Calculated properties

BiNa$_6$Sb (space group P$\bar{6}$m2, #187) by DFT-LDA → cell volume per atom 28.1 Å3/atom
ordered Sc$_{0.8}$In$_{0.2}$N (space group Immm, #71), under biaxial strain of +1.6% in the (010) plane, other dimensions fixed by DFT (PBE) → strain energy 7.502 meV atom⁻¹, average in-plane stress (σ$_{xx}$ + σ$_{yy}$)/2 (tensile > 0) 6.618 GPa
ordered Sn$_{0.125}$Si$_{0.875}$C (space group R3m, #160), -0.5% uniaxial deformation along [0001] by DFT (PBE) → mean ε$_{trans}$ 0.053 %
In$_6$Se$_7$ (space group P2$_1$/m, #11), -1.6% uniaxial deformation along [010] by PET-OMat-S (machine-learned potential) → cell volume per atom 27.0 Å3/atom; vs experimental value: unstrained In6Se7 (P21): volume = 25.55 Å³/atom (diffraction)
ordered Ge$_{0.5}$Si$_{0.5}$O$_2$ (space group Cc, #9), under biaxial strain of +1% in the (100) plane by HSE06@PBE → calculated E$_g$ (direct) 6.622 eV
ordered In$_{0.4}$Ga$_{0.2}$Al$_{0.4}$Sb (space group Cm, #8), under biaxial strain of -4.5% in the (001) plane by rSCAN → cell volume per atom 29.9 Å3/atom
BeCdNF (space group P3m1), at 5 GPa by DFT (PBEsol) → cell volume per atom 13.1 Å3/atom
2H-SiC (space group P63mc), +2% biaxial strain in the (0001) plane by Tersoff (force field) → cell volume per atom 10.7 Å3/atom; vs experimental value: unstrained SiC (P63mc): volume = 10.34 Å³/atom (diffraction)
CsCl-type RbBr (space group Pm-3m), +2.25% uniaxial strain along [110] by DFT (PBE) (remark: without LO-TO splitting) → maximum zone-center phonon frequency (no LO-TO splitting) 68 1/cm; vs experimental value: RbBr (Fm-3m): highest zone-centre phonon = 88 cm⁻¹ (film, far-infrared transmission)
Ge5Si9 (space group R3m) by DFT (PBEsol) → E$_{form}$ 0.01 eV per atom
ordered Hf$_{0.25}$Zr$_{0.75}$SiS (space group I4mm, #107) by DFT (PBE) (remark: doubtful: it includes the strain energy of another functional's geometry) → E$_{form}$ -1.22 eV per atom
ordered ScTa$_{0.5}$Nb$_{0.5}$N$_2$ (space group P3m1, #156), under biaxial strain of -1.2% in the (11$\bar{2}$0) plane by PET-OMat-S (machine-learned potential) → strain energy 5.670 meV atom⁻¹, average in-plane stress (σ$_{xx}$ + σ$_{yy}$)/2 (tensile > 0) -6.878 GPa
In$_4$Ni (space group Ccce, #68), under biaxial strain of +1% in the (001) plane by DFT (PBE) → cell volume per atom 24.1 Å3/atom
ordered AgTa$_{0.5}$Nb$_{0.5}$O$_3$ (space group R3, #146), under biaxial strain of +3% in the (0001) plane, other dimensions fixed by PET-MAD-S 1.6 (machine-learned potential) → strain energy 21.53 meV atom⁻¹, average in-plane stress (σ$_{xx}$ + σ$_{yy}$)/2 (tensile > 0) 8.615 GPa
cubic BiLi$_3$ (space group Fm$\bar{3}$m, #225) by r2SCAN meta-GGA → lowest zone-centre optic mode frequency (negative when imaginary) 154.9 1/cm
zinc-blende GaP (space group F-43m) by GW (G0W0@PBE) → calculated E$_{gap}$ 2.20 eV; vs experimental value: band gap = 2.24 eV (sphalerite, 298 K)
AlCNbTi (space group P$\bar{6}$m2, #187), under biaxial strain of +1% in the (0001) plane by DFT (PBEsol) → a-axis length 3.080 Å, lattice constant c 13.70 Å, ρ$_{calc}$ 5.302 g/cc, mean nearest-neighbour distance 2.310 Å, distance from niobium to the closest atom in its first coordination shell 2.182 Å, longest Nb–X distance (X = first-shell neighbor) 2.182 Å
wurtzite AlAs by r²SCAN+D3(BJ)-ATM (remark: without LO-TO splitting) → maximum zone-center phonon frequency (no LO-TO splitting) 369 1/cm; vs experimental value: AlAs (zinc blende, F-43m): highest zone-centre phonon = 363 cm⁻¹ (Raman)
MnAuCoNi5 (space group Pmmm) by DFT (PBE) → electronic density of states near the Fermi level (within about 0.2 eV) 1.118 states/eV per atom, spin polarisation in the vicinity of the Fermi level -37.10 %, largest single-site spin moment (m$_{max}$) 3.031 μB
MoSSe (space group P$\bar{6}$m2, #187) by B3LYP → calculated E$_g$ (direct) 1.736 eV
GeSi3O8 (space group Cmmm), +2.4% biaxial strain in the (001) plane, other dimensions held by PBE0@PBE → calculated E$_g$ (direct) 6.153 eV
BiPb (space group P$\bar{6}$m2, #187) by SevenNet-0 (machine-learned potential) → E$_{form}$ 0.03 eV per atom
Al$_2$CuIr (space group P4/mmm, #123), at p = 8 GPa by DFT (PBEsol) (remark: without LO-TO splitting) → maximum zone-center phonon frequency (no LO-TO splitting) 427 1/cm
S$_2$Se$_2$TaW (space group P$\bar{6}$m2, #187) by PBE+D3(BJ) → ρ$_{calc}$ 8.409 g/cc, mean nearest-neighbour distance 2.502 Å, a-axis length 3.283 Å, lattice constant c 12.41 Å, mean W-site bond distance (CN = 6) 2.436 Å
L12 AgAu$_3$ (space group Pm$\bar{3}$m, #221), under biaxial strain of +0.5% in the (001) plane by DFT (PBEsol) → cell volume per atom 16.9 Å3/atom
CMnN$_2$Ti$_2$ (space group P3m1, #156) by DFT (PBEsol) → cell volume per atom 9.0 Å3/atom
Sb (space group Cmmm) by DFT (PBEsol) → cell volume per atom 28.7 Å3/atom; vs experimental value: Sb (R-3m): volume = 29.96 Å³/atom (4 K, diffraction)
C$_2$HfSi (space group P6$_3$mc, #186) by RPBE → m$_e$* 0.50 mₑ
AlC$_4$Nb$_6$Si (space group P$\bar{6}$m2, #187) by DFT (PBEsol) → electronic density of states near the Fermi level (within about 0.4 eV) 0.371 states/eV per atom
fluorite-type NiSi$_2$, under biaxial strain of +2% in the (110) plane by MACE-MPA-0 (machine-learned potential) → strain energy 6.834 meV atom⁻¹, average in-plane stress (σ$_{xx}$ + σ$_{yy}$)/2 (tensile > 0) 3.912 GPa
Li$_2$O$_6$TeTi (space group R3, #146) by MACE-MPA-0+D3(BJ) (machine-learned potential) → Voigt–Reuss–Hill shear modulus 94.85 GPa, VRH Young's modulus 231.6 GPa, elastic constant C$_{11}$ 252.0 GPa, elastic constant C$_{12}$ 60.78 GPa, elastic constant C$_{13}$ 90.63 GPa, elastic constant C$_{33}$ 259.1 GPa
ordered In$_{0.5}$Ga$_{0.25}$Al$_{0.25}$Sb (space group P3m1, #156), under biaxial strain of +2.4% in the (0001) plane, other dimensions fixed by PET-MAD-S 1.6 (machine-learned potential) (remark: without LO-TO splitting) → maximum zone-center phonon frequency (no LO-TO splitting) 306 1/cm